How well do first-principles methods describe HfCo2 (Fd-3m)?

Bulk modulus
- calculated, CHGNet 0.3.0 (machine-learned potential): 168.8 GPa
- calculated, PET-OMat-S (machine-learned potential): 169.1 GPa
- expt.: 167 GPa

Lattice constant a
- calculated, r2SCAN: 6.789 Å
- calculated, PBEsol: 6.769 Å
- calculated, LDA: 6.697 Å
- expt.: 6.896 Å (C15, 298 K)

Formation energy
- calculated, LDA: -0.438 eV/atom
- calculated, r2SCAN: -0.211 eV/atom
- calculated, MACE-MPA-0 (machine-learned potential): -0.37 eV/atom
- calculated, vdW-DF2: -0.326 eV/atom
- calculated, TPSS: -0.368 eV/atom
- calculated, PET-OMat-S (machine-learned potential): -0.375 eV/atom
- calculated, PBEsol: -0.405 eV/atom
- expt.: -118 kJ/mol, or -0.408 eV per atom (formation enthalpy, by direct synthesis calorimetry)
- expt.: -118.2 kJ/mol, or -0.4084 eV/atom (formation enthalpy, 298 K, direct synthesis calorimetry)

Debye temperature
- calculated, PBEsol: 404.9 K
- calculated, PET-OMat-S (machine-learned potential): 340.6 K
- calculated, CHGNet 0.3.0 (machine-learned potential): 235.5 K
- expt.: 368 K (from elastic constants)

Volume
- calculated, CHGNet 0.3.0 (machine-learned potential): 13.49 Å³/atom
- calculated, LDA: 12.52 Å³/atom
- calculated, PBE: 13.51 Å³/atom
- calculated, r2SCAN: 13.04 Å³/atom
- calculated, TPSS: 13.06 Å³/atom
- calculated, MACE-MPA-0 (machine-learned potential): 13.58 Å³/atom
- calculated, vdW-DF2: 14.26 Å³/atom
- calculated, revTPSS: 12.91 Å³/atom
- calculated, PET-OMat-S (machine-learned potential): 13.46 Å³/atom
- calculated, PBEsol: 12.93 Å³/atom
- calculated, PET-OMAD-S (machine-learned potential): 12.93 Å³/atom
- expt.: 13.68 Å³/atom (diffraction)

C11
- calculated, PET-OMat-S (machine-learned potential): 251.1 GPa
- calculated, PBEsol: 306.5 GPa
- calculated, CHGNet 0.3.0 (machine-learned potential): 215.3 GPa
- expt.: 256 GPa